Calculated properties

At the r2SCAN+rVV10 level, 1T-niobium diselenide shows an average volume per atom of 22.0 Å³/atom. Measurements on NbSe2 (P-6m2) find a volume of 21.56 Å³/atom (diffraction).